First-principles data

- Al4HfZrN4 (P2/m, No. 10): BEEF-vdW bulk modulus 169 GPa
- β-PbO2 (P42/mnm): GGA-PBEsol volume 14.2 Å³/atom [experiment: volume 13.88 Å³/atom (diffraction)]